According to r2SCAN+rVV10, Ag5/Ir(111) (not reacted with the substrate) (remark: this method missed its lab check) has an energy of the heaped or upright form less the flat-lying form of 0.60 eV.
According to transition-state theory on r2SCAN+rVV10, the reaction [CHO2]* + HfCp(NMe2)3 → NMe2* + [CHO2]Hf(C5H5)(NMe2)2 (HfCp(NMe2)3 = (cyclopentadienyl)tris(dimethylamido)hafnium) at a full inhibitor layer of HCOOH (bound by HCOOH + OH* → CHO2* + H2O; 4.1 per nm²) on amorphous SiO2 film surface with an areal OH density of 4.1/nm² (surface cell area 1.45 nm², p = 10 Pa) (remark: not checked against measurements; one patch of a glass that a learned potential made; the slab has a lower form; with estimated vibrations) has an Arrhenius activation energy of the reaction from the adsorbed state at 250 °C of 1.40 eV, a base-10 logarithm of the Arrhenius A factor for reaction from the adsorbed precursor state in s⁻¹ at 250 °C of 9.4, a lg(k/s⁻¹) for the reaction starting from the adsorbed state, 250 °C of -4.2, a base-10 logarithm of the reverse rate coefficient in s⁻¹ at 250 °C of 3.1 and a log10 of the reaction probability per surface collision at 250 °C of -18.0.
At the transition-state theory on r2SCAN+rVV10 level, RuO4 adsorbed on a full inhibitor layer of benzotriazole (bound by benzotriazole → C6H4N3* + ½ H2; 4.7 per nm²) on bare Cu(111) (1.48 nm² cell, gas at 10 Pa) (remark: not checked against measurements; it binds more strongly between the inhibitors; the adsorbed precursor is ionized, so this holds only at about one per cell; with estimated vibrations) shows a log10 of the equilibrium fractional coverage by the intact molecule at 250 °C, ignoring reactions of -5.0.
According to ωB97M-V//ωB97X-D3(BJ), the gas-phase dissociation InH(OtBu)⁺ → In(OtBu) + H⁺ (remark: not checked against measurements) has a reaction energy for dissociation at 0 K of 7.72 eV.
According to ωB97M-V/C-PCM//B3LYP-D4 with no outer waters, the formation of [Zr(C6H6O7)(H2O)5]²⁺ from [Zr(OH)2(H2O)6]²⁺ and C6H8O7 with release of 3 H2O in aqueous solution (ligand, in any protonation state: citrate) (remark: not checked against measurements, and ωB97M-V/SMD's mean absolute error on binding constants is 8.1 log units) has a logarithmic equilibrium constant log K at 25 °C of 10.7.
According to RPBE//rev-vdW-DF2, the formation of Mo(OH)* and Cl* from Mo(OH)Cl* on the Mo/N-terminated β-Mo2N(001) slab has a reaction barrier measured from the adsorbed reactant of 0.61 eV.
At the r2SCAN ΔSCF on r2SCAN+rVV10 geometries level, a C atom (in CO; bonded to O, and to 3 Rh of the surface) of reacted Co(CO)3(NO) (split into C2CoNO3 (on Rh) and CO (on Rh)) on bare Rh(111) (coverage 1.01 per nm²) (remark: its lab check passed, but had no case like this; other products may be lower) shows a C 1s core-level binding energy relative to EF (calibrated against one experimental peak) of 285.25 eV.
At the B2GP-PLYP-D3(BJ)//ωB97X-D3(BJ) level, the gas-phase dissociative electron attachment e⁻ + Zr(vinyl)Cl3 → Zr(vinyl)Cl2⁻ (rearranged) + Cl (remark: not checked against measurements) shows a thermochemical threshold Eth(0 K) of 2.68 eV.
At the PBEsol on HSE06 geometries level, Au on Si's site next to C on Si's site in diamond cubic Si in Fd-3m (charge -1, spin 1, about C3v symmetry, nucleus: Si with 4 Si at 2.36 Å, 7.69 Å from the atom with the most spin, mean of 6 alike) shows an atomic spin population (Voronoi partitioning) of 0.016 electrons.
At the r2SCAN with HSE06 band edges level, an antimony-on-titanium substitution in tetragonal PbTiO3 (remark: this method missed its lab check on levels) shows a 0–0 transition energy for hole capture starting from charge state -1 of 2.08 eV, a reorganisation energy λ for hole capture by a centre of charge -1 of 0.95 eV, an avg. phonon energy (h⁺ capture at q = -1) of 69 meV, a Huang–Rhys factor (lower bound) for hole capture in the -1 charge state of 13.9, a crossing-point barrier for nonradiative multiphonon hole capture by the center in charge state -1 of 0.34 eV and an emission linewidth at room temperature for hole capture by the -1 charge state of 0.65 eV.
At the r2SCAN+rVV10 level, a Cl atom (bonded to Si of the surface; one of 2 alike) of reacted Cl2 (split into 2 × Cl (on Si)) on NiSi(010) (clean surface, Pnma indexing, b = shortest axis) (coverage = 0.89/nm2) (remark: the thin slab distorts; the surface is metastable, as it has a lower form; other products may be lower) shows a length of the Cl-Si bond to the substrate of 2.09 Å and a height h above the top non-H atom of the adsorbate-free slab of 2.1 Å.
At the rev-vdW-DF2 level, CH3N(C)CH2CNCH2(a) → CH3N(C)CH2CNCH(a) + H(a) on the Co(0001) facet (remark: this method missed its lab check) shows a reaction barrier measured from the adsorbed reactant of 0.56 eV.
At the ωB97M-V//r2SCAN+rVV10 level, the ligand transfer F* + BCl3 → Cl* + BFCl2, which hands Cl to the added Al atom (originally bonded to 5 F) on α-AlF3(01-12) with an added AlF3 monomer (1.92 nm² supercell) (remark: not checked against measurements) shows an energy of adsorption before the reaction step (negative if bound) of -1.05 eV, a reaction energy at infinite separation of both reactants and products of -0.33 eV, a ΔE from separated reactants to adsorbed products, prior to desorption of -0.74 eV and a product desorption energy of 0.42 eV.
According to HSE06 on r2SCAN geometries, a Zn atom (bonded to 4 O; 2.74 Å from the defect) at an O vacancy holding one H (charge +1; as H on metal; the missing O was bonded to 2 Ga and 2 Zn; nearest metals Ga at 1.7 Å, Zn at 2.5 Å, Zn at 2.7 Å, Zn at 3.4 Å and Ga at 3.6 Å) in amorphous Ga-Zn-O with Ga:Zn = 1:2 (remark: such values missed their lab check; a learned potential made the glass; includes a lasting rearrangement of the glass) has a zinc-67 quadrupolar coupling C_Q of 32.3 MHz.
At the HSE06 on r2SCAN+rVV10 geometries level, CdSnO3 in Pnma shows a calculated band gap of 2.65 eV. As measured, it has an optical gap of 3.0 eV (at an unstated temperature).
According to DFT (r2SCAN), ZrO2:(La,Ta) in the polar Pca2₁ phase, on 6.25% and 6.25% of cation sites respectively (stress-free, one Zr28La2Ta2O64 SQS, homogeneous ferroelectric reversal along the tetragonal-mediated path) (remark: the same calculation in r2SCAN+rVV10 missed its lab check; probably an upper bound; real films switch at far lower fields) has a homogeneous-switching coercive field from the path's steepest slope, forward of 8.9 MV/cm and an ideal coercive field from the steepest point of the switching energy profile, backward of 6.6 MV/cm.